Sc2RhAu [P4/mmm] was studied in DFT-PBEsol, where its V/N equals 17.5 A^3/atom.
Within r2SCAN+D3(BJ), CsRbBr2F2 [I4mm] is found to have a directional harmonic mean hole mass ⟨1/m_h*⟩⁻¹ of 2.423 m_e.
Within hybrid DFT (HSE06), dizirconium carbide [P-31m] is found to have a V/N of 16.8 A^3/atom.
Within optB88-vdW, δ-hafnium mononitride (-0.8% strain applied along the [111] axis) is found to have a density of states within about 0.2 eV of the Fermi energy of 0.305 states/eV per atom, a mean Fermi speed of 10.66 10⁵ m/s, a strain energy per atom of 0.708 meV/atom and a tension-positive uniaxial stress of -2.485 GPa.
Sc2MnRu3Si4 [C222] was studied in DFT-PBEsol (remark: doubtful: it relaxed to a cell whose proportions differ from the given one's by over 8%), where its magnetization M equals 0.21 Bohr magnetons per atom.
Within DFT-PBEsol, TaWCN [P-6m2] is found to have a C33 of 843.9 GPa, a C44 of 250.5 GPa, a polycrystalline Poisson's ratio ν (Hill average) of 0.227, a longitudinal sound velocity v_l (polycrystalline) of 6.733 km s⁻¹, an isotropic aggregate V_S of 4.003 km s⁻¹ and an elastic Debye temperature θ_D of 602.0 K.
Li3Zn [I4/mmm] was studied in DFT-PBEsol (remark: without LO-TO splitting), where its ω_max(Γ) equals 401 cm^-1.
Within optB88-vdW, FeNi2Ge [Fm-3m] is found to have a density of states within about 0.2 eV of the Fermi energy of 0.772 states/eV per atom, a mean Fermi speed of 3.486 10⁵ m/s, a spin polarization around the Fermi energy of -39.70 % and a largest on-site spin moment of 2.805 μB.
zinc thioaluminate [P-42m] was studied in MACE-MPA-0 (machine-learned potential), where its frequency of the lowest Γ-point optical mode (negative values denote imaginary frequencies) equals 106.7 cm^-1.
AlInN2 [P-4m2] (+3% strain applied along the [100] axis) was studied in DFT (r2SCAN), where its V/N equals 12.9 A^3/atom.
Within DFT-PBEsol, CsTcF6 [Fm-3m] (remark: without LO-TO splitting) is found to have an ω_max(Γ) of 656 cm^-1.
Within MACE-MPA-0+D3(BJ) (machine-learned potential), CsLaTe2 [R3m] (under uniaxial strain of +2.4% in the [11-20] direction, other dimensions fixed) is found to have a strain energy per atom of 3.521 meV/atom and a tension-positive uniaxial stress of 1.099 GPa.
Within DFT-PBEsol, zinc silicon nitride [I-42d] (biaxial ε_∥ = -1%, (001) plane) is found to have a V/N of 10.1 A^3/atom.
Within MACE-MPA-0 (machine-learned potential), Na2AcBiSe4 [P2/m] is found to have a compression modulus of 31 GPa.
CaSiTeO6 [P-6c2] (under uniaxial strain of +4.5% in the [0001] direction, other dimensions fixed) was studied in DFT (r2SCAN), where its frequency of the lowest Γ-point optical mode (negative values denote imaginary frequencies) equals 53.52 cm^-1, its ⟨ε_∞⟩ equals 3.147, its polarization-averaged long-wavelength refractive index equals 1.774 and its birefringence n_∥ − n_⊥ relative to the optic axis equals -0.140.
LiRhTe2 [P-3m1] was studied in DFT-PBEsol, where its V/N equals 20.7 A^3/atom.
SrBeSbH [P3m1] was studied in DFT (r2SCAN), where its E_form equals -0.73 eV per atom.
Hg3ZnSeTe3 [Pmm2] (+0.8% biaxial strain in the (001) plane) was studied in GAM, where its V/N equals 35.9 A^3/atom.
Within DFT (r2SCAN), NbSi4GeC4 [Cm] is found to have a frequency of the lowest Γ-point optical mode (negative values denote imaginary frequencies) of 115.0 cm^-1.
Within r2SCAN+SOC, rocksalt chromium monocarbide is found to have a density of states within about 0.4 eV of the Fermi energy of 0.549 states/eV per atom, a largest on-site spin moment of 2.162 μB and a max. abs. orbital moment on a single atom of 0.022 μB.
Within DFT (r2SCAN), cadmium diarsenide [I4122] (-2.4% strain applied along the [110] axis) (remark: without LO-TO splitting) is found to have an ω_max(Γ) of 258 cm^-1.
Within DFT-PBEsol, BeHgGe2P4 [I-4] (remark: doubtful) is found to have a conduction-band effective mass of 0.27 m_e.
Within DFT (r2SCAN), Sn2GeSi [P-6m2] is found to have a frequency of the lowest Γ-point optical mode (negative values denote imaginary frequencies) of 38.49 cm^-1.
Experiment gives Cu2Sb (P4/nmm) a formation enthalpy of -0.04 eV/atom (thermochemical compilation). Within DFT-PBEsol, dicopper antimonide [Fm-3m] is found to have an E_form of 0.17 eV per atom.